Relaxed structures from a DFT study of vanadium (V, which isn't a vacancy) on Ge's site in GeO2 (P3121)

They can include metastable forms and reference structures, such as a clean host or a free molecule. Learned potentials proposed many of the starting structures, and made any amorphous part.

A periodic cell (Ge23O48V, charge -1, net moment 2 μB), relaxed in HSE06 with forces of up to 0.19 eV/Å left:
72
Lattice="-4.9875 -8.6387 0 -9.9751 0 0 0 0 -11.3487" pbc="T T T"
Ge -8.615 -6.27 -11.344
Ge -3.66 -6.222 -11.34
Ge -11.079 -1.985 -11.323
O -6.728 -0.371 -10.959
O -4.274 -4.641 -10.905
O -9.23 -4.743 -10.802
O -1.731 -0.441 -10.831
O -8.719 -7.34 -9.978
O -13.857 -7.216 -9.983
O -11.254 -3.068 -9.972
O -6.25 -2.968 -10.003
Ge -7.692 -8.637 -9.458
Ge -5.236 -4.278 -9.501
V -7.78 -0.005 -9.458
Ge -10.223 -4.357 -9.414
O -11.239 -5.666 -8.913
O -6.265 -5.568 -8.943
O -8.884 -1.416 -8.923
O -3.728 -1.299 -8.939
O -6.72 -8.194 -8.086
O -4.244 -3.893 -8.113
O -11.71 -8.268 -7.964
O -9.259 -3.997 -8.011
Ge -6.091 -6.652 -7.591
Ge -8.651 -2.416 -7.571
Ge -3.627 -2.368 -7.571
Ge -11.099 -6.746 -7.536
O -4.462 -6.901 -7.051
O -9.433 -6.907 -7.032
O -7.001 -2.654 -7.034
O -1.993 -2.607 -7.031
O -11.925 -6.011 -6.165
O -6.937 -6.032 -6.193
O -4.49 -1.728 -6.201
O -9.452 -1.79 -6.136
Ge -13.569 -6.265 -5.685
Ge -8.579 -6.258 -5.675
Ge -11.1 -1.975 -5.659
Ge -6.14 -1.956 -5.701
O -4.233 -4.732 -5.168
O -1.733 -0.428 -5.152
O -9.194 -4.731 -5.122
O -6.731 -0.424 -5.141
O -13.734 -7.336 -4.316
O -8.719 -7.327 -4.301
O -11.251 -3.038 -4.285
O -6.244 -3.007 -4.31
Ge -7.708 -8.637 -3.784
Ge -10.21 -4.329 -3.768
Ge -5.222 -4.31 -3.799
Ge -7.729 0 -3.783
O -11.228 -5.635 -3.261
O -6.258 -5.604 -3.281
O -3.727 -1.313 -3.27
O -8.745 -1.304 -3.249
O -11.718 -8.215 -2.425
O -6.723 -8.209 -2.414
O -9.224 -3.906 -2.397
O -4.208 -3.905 -2.444
Ge -11.127 -6.683 -1.866
Ge -6.11 -6.664 -1.904
Ge -8.581 -2.375 -1.88
Ge -3.589 -2.379 -1.894
O -9.477 -6.911 -1.366
O -4.464 -6.856 -1.421
O -6.937 -2.633 -1.402
O -1.949 -2.608 -1.372
O -11.988 -5.981 -0.536
O -6.981 -6.033 -0.533
O -9.449 -1.74 -0.513
O -4.445 -1.727 -0.539
Ge -6.11 -1.892 -0.036

A periodic cell (Ge23O48V, charge +1), relaxed in DD-RSH-CAM with forces of up to 0.21 eV/Å left:
72
Lattice="-4.9875 -8.6387 0 -9.9751 0 0 0 0 -11.3487" pbc="T T T"
O -9.231 -4.778 -10.818
O -4.203 -4.79 -10.768
O -1.745 -0.438 -10.802
O -6.738 -0.567 -10.697
O -13.629 -7.423 -10.088
O -8.719 -7.358 -10.003
O -6.216 -3.1 -10.012
O -11.169 -2.986 -10
Ge -10.187 -4.284 -9.486
V -7.695 -0.001 -9.458
Ge -2.726 0 -9.458
Ge -5.199 -4.354 -9.429
O -6.179 -5.653 -8.916
O -11.205 -5.536 -8.902
O -3.728 -1.283 -8.915
O -8.644 -1.214 -8.827
O -11.722 -8.074 -8.222
O -6.736 -8.198 -8.111
O -4.244 -3.861 -8.096
O -9.189 -3.847 -8.149
Ge -3.632 -2.348 -7.567
Ge -6.129 -6.699 -7.55
Ge -11.088 -6.572 -7.548
Ge -8.615 -2.388 -7.493
O -9.503 -6.883 -7.016
O -4.511 -6.912 -7.019
O -6.995 -2.558 -7.004
O -2.025 -2.582 -7.019
O -12.012 -6.059 -6.215
O -7.012 -6.06 -6.224
O -9.528 -1.735 -6.215
O -4.512 -1.726 -6.227
Ge -8.615 -6.281 -5.662
Ge -3.649 -6.291 -5.664
Ge -1.169 -1.964 -5.666
Ge -6.104 -1.963 -5.647
O -9.237 -4.768 -5.145
O -4.247 -4.784 -5.118
O -6.737 -0.458 -5.13
O -1.76 -0.451 -5.129
O -13.697 -7.364 -4.329
O -8.716 -7.353 -4.327
O -11.215 -3.038 -4.33
O -6.206 -3.039 -4.319
Ge -7.716 -8.637 -3.784
Ge -10.202 -4.311 -3.793
Ge -5.213 -4.326 -3.773
Ge -7.705 0 -3.783
O -11.193 -5.6 -3.25
O -6.224 -5.6 -3.236
O -8.706 -1.278 -3.237
O -3.726 -1.284 -3.243
O -11.726 -8.18 -2.435
O -6.748 -8.184 -2.438
O -9.237 -3.855 -2.447
O -4.248 -3.866 -2.422
Ge -11.092 -6.675 -1.92
Ge -6.155 -6.674 -1.899
Ge -3.626 -2.354 -1.906
Ge -8.635 -2.35 -1.901
O -7.024 -2.587 -1.35
O -9.5 -6.913 -1.341
O -4.54 -6.905 -1.349
O -2.024 -2.577 -1.342
O -11.983 -6.08 -0.563
O -4.517 -1.75 -0.554
O -7.013 -6.058 -0.546
O -9.497 -1.729 -0.546
Ge -3.628 -6.249 -0.072
Ge -8.621 -6.291 0
Ge -6.1 -2.067 -0.019
Ge -1.142 -1.939 -0.016

A periodic cell (Ge23O48V, net moment 1 μB), relaxed in DD-RSH-CAM with forces of up to 0.13 eV/Å left:
72
Lattice="-4.9875 -8.6387 0 -9.9751 0 0 0 0 -11.3487" pbc="T T T"
Ge -8.624 -6.29 -11.345
O -9.229 -4.785 -10.797
O -4.244 -4.754 -10.815
O -6.72 -0.495 -10.805
O -1.734 -0.461 -10.798
O -8.699 -7.363 -10.005
O -13.719 -7.313 -9.99
O -6.215 -3.051 -10.021
O -11.191 -3.038 -10.01
Ge -7.694 -8.638 -9.457
Ge -10.197 -4.319 -9.456
Ge -5.21 -4.32 -9.462
V -7.723 -0.004 -9.452
O -11.203 -5.584 -8.896
O -6.204 -5.6 -8.907
O -8.742 -1.325 -8.918
O -3.708 -1.277 -8.912
O -6.725 -8.174 -8.115
O -11.694 -8.144 -8.117
O -9.23 -3.888 -8.102
O -4.245 -3.853 -8.119
Ge -6.117 -6.669 -7.564
Ge -11.088 -6.646 -7.552
Ge -8.645 -2.374 -7.556
Ge -3.638 -2.349 -7.571
O -9.48 -6.874 -7.011
O -4.511 -6.904 -7.013
O -7.031 -2.576 -7.014
O -2.036 -2.583 -7.011
O -11.989 -6.057 -6.213
O -6.993 -6.057 -6.216
O -9.522 -1.752 -6.218
O -4.531 -1.738 -6.236
Ge -13.599 -6.29 -5.675
Ge -8.6 -6.274 -5.665
Ge -6.135 -1.97 -5.68
Ge -1.154 -1.975 -5.668
O -9.211 -4.772 -5.113
O -4.234 -4.785 -5.129
O -6.733 -0.465 -5.123
O -1.749 -0.465 -5.123
O -13.688 -7.36 -4.332
O -8.699 -7.353 -4.331
O -11.206 -3.049 -4.33
O -6.207 -3.046 -4.342
Ge -7.705 -8.636 -3.783
Ge -10.193 -4.317 -3.777
Ge -5.205 -4.321 -3.79
Ge -7.701 0.001 -3.782
O -11.191 -5.597 -3.229
O -6.211 -5.592 -3.235
O -8.699 -1.278 -3.233
O -3.71 -1.283 -3.239
O -4.226 -3.861 -2.454
O -11.719 -8.174 -2.443
O -6.737 -8.171 -2.443
O -9.224 -3.853 -2.438
Ge -11.12 -6.668 -1.887
Ge -6.135 -6.664 -1.895
Ge -3.615 -2.359 -1.902
Ge -8.611 -2.349 -1.892
O -7.002 -2.587 -1.355
O -9.516 -6.901 -1.332
O -4.53 -6.895 -1.343
O -2.009 -2.58 -1.347
O -12.017 -6.058 -0.556
O -7.02 -6.058 -0.553
O -4.497 -1.756 -0.559
O -9.499 -1.737 -0.554
Ge -3.652 -6.268 -0.006
Ge -11.105 -1.967 -0.003
Ge -6.103 -1.989 -0.018

A periodic cell (Ge23O48V, charge -1, net moment 2 μB), relaxed in DD-RSH-CAM:
72
Lattice="-4.9875 -8.6387 0 -9.9751 0 0 0 0 -11.3487" pbc="T T T"
Ge -8.623 -6.291 -11.347
Ge -11.082 -2.013 -11.321
O -4.274 -4.678 -10.881
O -6.727 -0.419 -10.943
O -9.225 -4.8 -10.762
O -1.717 -0.5 -10.792
O -8.668 -7.372 -10.017
O -13.833 -7.23 -10.021
O -11.205 -3.102 -9.999
O -6.214 -2.981 -10.032
Ge -7.661 -8.638 -9.458
Ge -5.217 -4.266 -9.507
V -7.773 -0.003 -9.458
Ge -10.204 -4.37 -9.409
O -11.202 -5.654 -8.883
O -6.216 -5.534 -8.916
O -8.855 -1.402 -8.887
O -3.677 -1.267 -8.899
O -4.237 -3.837 -8.154
O -6.706 -8.136 -8.124
O -11.708 -8.222 -7.979
O -9.258 -3.96 -8.036
Ge -6.094 -6.624 -7.593
Ge -8.665 -2.41 -7.559
Ge -3.634 -2.347 -7.569
Ge -11.102 -6.726 -7.526
O -9.469 -6.877 -6.997
O -4.498 -6.868 -7.025
O -7.046 -2.632 -6.999
O -2.038 -2.586 -6.992
O -11.969 -6.026 -6.194
O -6.976 -6.044 -6.23
O -9.499 -1.826 -6.158
O -4.541 -1.746 -6.24
Ge -13.58 -6.276 -5.683
Ge -8.583 -6.266 -5.674
Ge -6.155 -1.969 -5.7
Ge -11.116 -1.999 -5.65
O -9.188 -4.775 -5.086
O -4.234 -4.777 -5.136
O -6.735 -0.471 -5.11
O -1.728 -0.479 -5.117
O -13.698 -7.365 -4.354
O -8.669 -7.352 -4.338
O -11.222 -3.072 -4.311
O -6.202 -3.029 -4.343
Ge -7.686 -8.637 -3.784
Ge -10.193 -4.332 -3.767
Ge -5.204 -4.306 -3.8
Ge -7.714 0 -3.783
O -6.229 -5.568 -3.254
O -11.187 -5.613 -3.227
O -8.709 -1.274 -3.212
O -3.678 -1.287 -3.232
O -11.722 -8.169 -2.457
O -4.2 -3.862 -2.48
O -6.718 -8.158 -2.45
O -9.225 -3.861 -2.43
Ge -11.142 -6.67 -1.868
Ge -6.127 -6.64 -1.914
Ge -8.593 -2.364 -1.883
Ge -3.594 -2.37 -1.895
O -4.512 -6.819 -1.401
O -6.981 -2.618 -1.373
O -9.529 -6.893 -1.327
O -1.989 -2.594 -1.335
O -7.026 -6.053 -0.573
O -12.035 -6.003 -0.571
O -4.482 -1.758 -0.573
O -9.485 -1.773 -0.539
Ge -3.675 -6.228 -0.004
Ge -6.114 -1.913 -0.044
